| compound | space group | system | theory | remark | highest optical phonon frequency at Γ [cm⁻¹] | experiment |
|---|---|---|---|---|---|---|
| B3 AlSb | - | under biaxial strain of -3.6% in the (001) plane, other dimensions fixed | DFT-PBE | without LO-TO splitting | 334 | unstrained AlSb (F-43m): highest zone-centre phonon 319 cm⁻¹ (infrared reststrahlen reflectivity) |
| YLuAl2O6 | P-3m1 | - | DFT-PBE | without LO-TO splitting | 820 | - |
| AlBiO2Te | I4mm | - | MACE-MPA-0 (machine-learned potential) | without LO-TO splitting | 531 | - |
| Ti2N2O | Cmc21 | - | DFT-PBEsol | without LO-TO splitting | 870 | - |
| Nb2SiS | Imm2 | - | SevenNet-0 (machine-learned potential) | without LO-TO splitting | 360 | - |
| ScGaSi2O7 | C2 | - | MACE-MPA-0 (machine-learned potential) | without LO-TO splitting | 1086 | - |
| Mg2Cd4ZnSe7 | R3m | - | PET-OMAD-S (machine-learned potential) | without LO-TO splitting | 306 | - |
| Cd4HgSe5 | P63mc | - | MACE-MPA-0+D3(BJ) (machine-learned potential) | without LO-TO splitting | 189 | - |
| Ni3SO6 | R3 | - | DFT-r2SCAN | not the ground state; without LO-TO splitting | 707 | - |
| 2H-CuAlO2 | P63/mmc | -4.5% uniaxial strain parallel to [0001] | DFT-PBEsol | without LO-TO splitting | 886 | unstrained CuAlO2 (delafossite 3R, R-3m): highest zone-centre phonon 773 cm⁻¹ (powder, 300 K, Raman spectroscopy) |
| CaF2 | Fm-3m | - | rev-vdW-DF2 | without LO-TO splitting | 315 | highest zone-centre phonon 323 cm⁻¹ (fluorite, single crystal, 300 K, Raman spectroscopy) |
| SiGe | Amm2 | - | Tersoff (force field) | without LO-TO splitting | 501 | Si0.5Ge0.5 (diamond-type random alloy, Fd-3m): highest zone-centre phonon 490 cm⁻¹ (film, 300 K, Raman scattering) |
| WMoSe4 | P-6m2 | (0001) plane strained biaxially by +3% | PBE+D3(BJ) | without LO-TO splitting | 339 | - |
| B2 RuAl | Pm-3m | -1.2% uniaxial strain parallel to [110] | DFT-PBEsol | without LO-TO splitting | 334 | - |
| chalcopyrite MgSiN2 | - | (001) plane strained biaxially by +1.5% | DFT-PBE | without LO-TO splitting | 845 | unstrained MgSiN2 (wurtzite-derived orthorhombic, Pna21): highest zone-centre phonon 1026 cm⁻¹ (powder, Raman) |
| fluorite-type PtGa2 | Fm-3m | - | SevenNet-0 (machine-learned potential) | without LO-TO splitting | 135 | - |
| CdHgTe2 | P3m1 | -0.5% uniaxial strain parallel to [11-20] | DFT-PBEsol | without LO-TO splitting | 143 | - |
| Ba2ZrTiO6 | Fm-3m | at 5 GPa | DFT-PBE | without LO-TO splitting | 785 | - |
| Hg2SeTe | P3m1 | +1% uniaxial strain parallel to [11-20] | SevenNet-0 (machine-learned potential) | without LO-TO splitting | 143 | - |
| FeB2 | Pnma | under biaxial strain of +2% in the (010) plane, other dimensions fixed | DFT-PBEsol | without LO-TO splitting | 923 | - |
| Al2PSb | R3m | - | MACE-MPA-0 (machine-learned potential) | without LO-TO splitting | 408 | - |
| NaAgClBr | R3m | (0001) plane strained biaxially by +2% | PBE+D3 | without LO-TO splitting | 163 | - |
| WMo2 | P-3m1 | +2.4% uniaxial strain along [0001], other dimensions held | EAM (force field) | without LO-TO splitting | 247 | - |
| BaSrF4 | P4/mmm | - | DFT-PBEsol | without LO-TO splitting | 337 | - |
| SnSiSe4 | Fmm2 | - | MACE-MPA-0 (machine-learned potential) | without LO-TO splitting | 382 | - |
| AgCuS | Cmcm | - | DFT-PBE | without LO-TO splitting | 304 | - |
| SnGeSi3 | R3m | - | MACE-MPA-0 (machine-learned potential) | without LO-TO splitting | 380 | - |
| wurtzite InP | - | - | PET-OMat-S (machine-learned potential) | without LO-TO splitting | 313 | InP (F-43m): highest zone-centre phonon 304 cm⁻¹ (at room temperature, by Raman scattering, on a single crystal) |
| L12 Ni3Fe | - | pressurized to 7.5 GPa | EAM (force field) | without LO-TO splitting | 482 | - |
| W2Mo2Se7Te | Pm | - | GFN1-xTB (tight binding) | doubtful: it relaxed to a cell whose proportions differ from the given one's by over 8%; without LO-TO splitting | 303 | - |
| Cd3MgZn2O6 | P31m | -0.5% uniaxial strain along [11-20] | DFT-PBEsol | without LO-TO splitting | 543 | - |
| C | Fmmm | +2% uniaxial strain along [100] | optB88-vdW | without LO-TO splitting | 1531 | C (Fmmm): highest zone-centre phonon 1584 cm⁻¹ (nanostructure, Raman) |